Computed values

Au [R-3m]
functional: OFR2
cell volume per atom: 17 Å³/atom
experimental value: Au (Fm-3m): volume = 16.88 Å³/atom (293 K, diffraction)

Si2CO6 [C2], +1% biaxial strain in the (001) plane
functional: PBEsol
energy difference ΔE with respect to the unstrained lattice: 0.723 meV atom⁻¹
direction-averaged in-plane stress σip (positive for tension): 1.531 GPa

titanium monoantimonide (TiSb) [P213, No. 198]
functional: PBEsol+DMFT
calculated energy gap: 0.0 eV

MgZn3S3Se [Cm]
functional: DD-r2SCANH
calculated energy gap: 3.7 eV

MgBe4Te5 [I-4m2, No. 119]
functional: r²SCAN
E_form: -0.5 eV atom⁻¹

ZnIn2Se4 [P-42m]
functional: PBEsol
bulk modulus: 39 GPa

Al5NiCo2 [I4mm, No. 107], uniaxially strained by +2.4% along [100]
functional: LDA
near-Fermi-level density of states (DOS, window half-width ≈ 0.2 eV): 0.446 states/eV per atom

IrV5 [Cmmm, No. 65], 6 GPa
functional: PBEsol
reflectance at 589 nm: 62.40 %
n(589 nm): 3.488
extinction coefficient k at 589 nm: 4.119
n(193 nm): 1.056
extinction coefficient k at 193 nm: 2.591

TlAg2CsSe2 [P-3m1, No. 164]
functional: LDA
remark: doubtful: the gap is so narrow that the bands may be crossed or inverted
calculated smallest valence-to-conduction band gap at the same k-point: 0.140 eV

Al3In4N7 [R3m, No. 160], lattice parameters set to Sc4Al3N7 values
functional: PBEsol
calculated smallest valence-to-conduction band gap at the same k-point: 1.928 eV

ZnHg3S2Te2 [P3m1, No. 156], under biaxial strain of -1.2% in the (0001) plane
functional: OFR2
calculated energy gap: 0.0 eV

Fe4IrNiGe2 [P-4m2]
functional: rVV10
total magnetic moment per atom: 1.1 μ_B/atom